DFT (PBEsol) predicts that CrVCSi in R3m has an atomic volume of 10.8 Å³/atom.
DFT (PBEsol) predicts that HfLi8O6 in R-3 (-1.2% biaxial strain in the (11-20) plane) has an atomic volume of 8.6 Å³/atom.
GFN1-xTB (tight binding) gives B4N3P in Pmm2 (+3.6% uniaxial strain along [010]) an atomic volume of 7.5 Å³/atom.
DFT (PBE) gives Ta3HfSi2Ge2 in Pm an atomic volume of 16.5 Å³/atom.
optB86b-vdW gives full-Heusler AlFe2Ta in Fm-3m an atomic volume of 12.7 Å³/atom.
DFT (PBEsol) gives KZnBi in P4/nmm an atomic volume of 29.9 Å³/atom.
PET-MAD-S 1.6 (machine-learned potential) predicts that TaWAl6 in P4/mmm has an atomic volume of 15.2 Å³/atom.
DFT (PBEsol) predicts that In2B5P2Sb5 in Cm has an atomic volume of 18.7 Å³/atom.
DFT (r2SCAN) gives ordered GaP0.5As0.5 in P3m1 (+4.5% biaxial strain in the (0001) plane) an atomic volume of 23.0 Å³/atom.
DFT (r2SCAN) gives Pd6GeSi2 in P-62m an atomic volume of 14.5 Å³/atom.
MACE-MPA-0 (machine-learned potential) predicts that ordered Cd0.5Zn0.5S in P-4m2 (-1.5% uniaxial strain along [100]) has an atomic volume of 22.9 Å³/atom.
DFT (PBEsol) gives heptascandium decachloride in C2/m an atomic volume of 23.6 Å³/atom. Measurements on Sc7Cl10 (C2/m) find a volume of 23.71 Å³/atom (diffraction).
PET-OMat-S (machine-learned potential) predicts that wurtzite InN in P63mc (at 3 GPa) has an atomic volume of 15.7 Å³/atom. Experiment gives InN (P63mc) at ambient pressure a volume of 15.39 Å³/atom (diffraction).
SevenNet-0 (machine-learned potential) gives ScAgCs2Cl6 in P4/mmm an atomic volume of 31.0 Å³/atom.
DFT (PBEsol) predicts that Pd2TeSe in P-6m2 (at 3 GPa) has an atomic volume of 22.5 Å³/atom.
PET-OMat-S (machine-learned potential) predicts that Fe2Co2N in P4/mmm (-3.6% biaxial strain in the (001) plane) has an atomic volume of 10.1 Å³/atom.